Simulation summary

the Ta$_{4}$NbW(101) surface in P4/mmm (slab thickness = 9.3 Å) was studied in LDA, where its density of states N(E) averaged over approximately E$_{F}$ ± 0.2 eV equals 1.191 states/eV per atom.

Within PBEsol, a slab cut parallel to the (110) plane of FeCoZn (thickness of about 10 Å, with substitution of the outermost Co by Ir) is found to have a density of states N(E) averaged over approximately E$_{F}$ ± 0.2 eV of 0.703 states/eV per atom, a degree of spin polarisation around E$_{F}$ of -24.04 % and a largest single-site spin moment (m$_{max}$) of 2.627 Bohr magnetons.

Within PBEsol, a slab cut parallel to the (100) plane of Au$_{5}$Cu (thickness of about 10 Å, with substitution of the outermost Au by Pd) is found to have a mean distance to the closest neighbouring atom of 2.680 Å, a geometric thickness (center to center of the outermost atoms) of 7.718 Å and a distance from a substituent to the closest unsubstituted atom of the slab of 2.618 Å.

In8Al4P6Sb3As3 in Cm was studied in PBEsol, where its heat of formation equals -0.21 eV atom⁻¹.

HgB$_{2}$C$_{8}$N$_{8}$ in P-3m1 was studied in rVV10 (remark: doubtful), where its directionally averaged hole effective mass (harmonic mean) equals 3.646 m_0.

A neutral Ni vacancy in Pt4Ni3 in R3 (28-atom cell, Pt-rich) was studied in r2SCAN, where its E$_{f}$ equals 0.96 eV.

BaZn$_{2}$Al$_{5}$ in Immm was studied in PET-MAD-S 1.6 (machine-learned potential), where its mean atomic volume equals 19.9 Å³ per atom.

Within r2SCAN, the BaAu$_{2}$AgGa(100) surface in I-4m2 (slab thickness = 6.7 Å) is found to have a vacuum work function of 3.50 eV.

the CaAl$_{2}$Se$_{4}$(100) surface in I422 (slab thickness = 3.7 Å) was studied in mTASK, where its electron affinity χ equals 1.26 eV.

Within r2SCAN, selenium replacing arsenic (site 4 of 4) in In$_{3}$Al$_{2}$PAs$_{4}$ in Imm2 (sublattice concentration 1/20) is found to have a lattice parameter along the a axis of 4.153 Å, a b-axis lattice constant of 4.186 Å, a cell parameter along the c axis of 29.60 Å, a ⟨d$_{NN}$⟩ (dopant site, 4-fold coordination) of 2.719 Å and a volumetric strain based on volume per atom of 0.826 %.

The (11-20) surface of Mg4IrPdIn2 in P-6m2 (11.5 Å film) was studied in r2SCAN, where its vacuum work function equals 4.23 eV.

Within HSE06, carbon replacing selenium in chalcopyrite AgAlSe$_{2}$ (sublattice concentration 1/16) is found to have a cell parameter along the c axis of 10.87 Å, a ⟨d$_{NN}$⟩ (dopant site, 4-fold coordination) of 2.075 Å and a volumetric strain based on volume per atom of -4.003 %.

the ScRh$_{2}$Si$_{2}$(100) surface in I4/mmm (slab thickness = 3.9 Å) was studied in PBEsol+DMFT, where its largest persistent d-electron local moment in the paramagnet equals 0.041 Bohr magnetons, its max. instantaneous d moment equals 1.141 Bohr magnetons and its m*/m$_{band}$ equals 1.036.

Within v2-sregTM, the (010) surface of Mg8Ag2In in Imm2 (14.2 Å film) is found to have a vacuum work function of 3.69 eV.

Within HSE06, arsenic replacing germanium in chalcopyrite CdGeP$_{2}$ in I-42d (sublattice concentration 1/8) is found to have a computed maximum bandgap in the neighbourhood of the Fermi energy of 1.019 eV and a computed energy gap between occupied and unoccupied states of 0.000 eV. When undoped CdGeP2 (I-42d) is measured, the band gap is 1.8 eV.

Within PBEsol, GdRuSi in P4/nmm is found to have a magnetic moment of 2.46 μB/atom. When it is measured, the saturation moment per atom is 2.133 μB (magnetization).

Within LDA, a neutral molybdenum antisite on the chromium site in Mo$_{7}$Cr in R-3m (32-atom supercell, Cr-rich conditions) (remark: doubtful: it includes the strain energy of another functional's geometry) is found to have an E$_{f}$ of -0.64 eV.

Within PBEsol+D3, a 2D slab of InGaSe$_{2}$ in C2/m (thickness of 2 layers) is found to have an electron band mass of 0.14 m_0.

Within r2SCAN, the MgCd$_{4}$Se$_{2}$Te$_{3}$(11-20) surface in R3m (slab thickness = 8.9 Å) is found to have an electron affinity χ of 3.90 eV.

Within PBEsol, a (110) film of RhPt4 (about 9 Å thick ({210} on the underlying cubic axes), with Pd for the outermost Pt) is found to have a computed E$_{gap}$ of 0.00 eV.

Zr$_{2}$Ta$_{2}$Rh in I4/mmm was studied in PET-OMAD-S (machine-learned potential), where its heat of formation equals -0.32 eV atom⁻¹.

the Ta$_{2}$Mo$_{3}$(101) surface in P4/mmm (slab thickness = 12.5 Å) was studied in r2SCAN, where its vacuum work function equals 3.63 eV.

Ta substituting for Mo (site 1 of 2) in TiMo2VS8 in P3m1 (1 in 6) was studied in r2SCAN, where its density of states N(E) averaged over approximately E$_{F}$ ± 0.4 eV equals 0.263 states/eV per atom, its degree of spin polarisation around E$_{F}$ equals -7.23 %, its cell spin magnetic moment equals 2.908 Bohr magnetons and its largest single-site spin moment (m$_{max}$) equals 0.994 Bohr magnetons.

Within MACE-MPA-0 (machine-learned potential), lithium replacing germanium (site 2 of 2) in Ge$_{2}$ZrTiO$_{6}$ in R3m (sublattice concentration 1/6) is found to have a substitution energy E$_{sub}$ of -1.24 eV.

Within r²SCAN+SOC, a neutral barium vacancy defect (site 3 of 3) in Ba$_{3}$LaS$_{4}$ in P2/c (simulation box of 32 atoms) is found to have a density of states N(E) averaged over approximately E$_{F}$ ± 0.4 eV of 0.242 states/eV per atom.

Within r2SCAN, W$_{3}$Ag in Immm is found to have a lattice parameter along the a axis of 3.303 Å, a b-axis lattice constant of 4.467 Å, a cell parameter along the c axis of 8.803 Å, a mass density of 16.86 g cm⁻³, a mean distance to the closest neighbouring atom of 2.688 Å and a minimum interatomic distance of 2.658 Å.

Within HSE06, the (100) surface of Sc4TiO4Se4 in C2/m (13.1 Å film) (remark: doubtful: it includes the strain energy of another functional's geometry) is found to have an E$_{surf}$ of 0.87 J m⁻².

Within vdW-DF2, Zr$_{10}$Cu$_{4}$InGa in Cmmm is found to have a density of states N(E) averaged over approximately E$_{F}$ ± 0.4 eV of 0.893 states/eV per atom.

Zr$_{2}$PdSi$_{2}$ in P4/mbm was studied in MS0, where its density of states N(E) averaged over approximately E$_{F}$ ± 0.4 eV equals 0.374 states/eV per atom.

Within PBEsol, NaCaCoH$_{6}$ in F-43m is found to have a mean atomic volume of 9.1 Å³ per atom.

Within r²SCAN+SOC, strontium replacing indium in rock-salt InSe (sublattice concentration 1/16) is found to have a density of states N(E) averaged over approximately E$_{F}$ ± 0.4 eV of 0.418 states/eV per atom.

BaMgSe$_{2}$O$_{8}$ in R-3 was studied in MACE-MPA-0 (machine-learned potential), where its c$_{44}$ equals 25.11 GPa, its highest Gamma-point phonon wavenumber of the calculated cell equals 838.2 cm-1, its Poisson's ratio (Hill) equals 0.253, its polycrystalline longitudinal sound velocity equals 4.197 km s⁻¹, its transverse wave speed c$_{T}$ in a polycrystalline solid equals 2.413 km s⁻¹ and its θ$_{D}$ from elastic constants equals 326.3 K.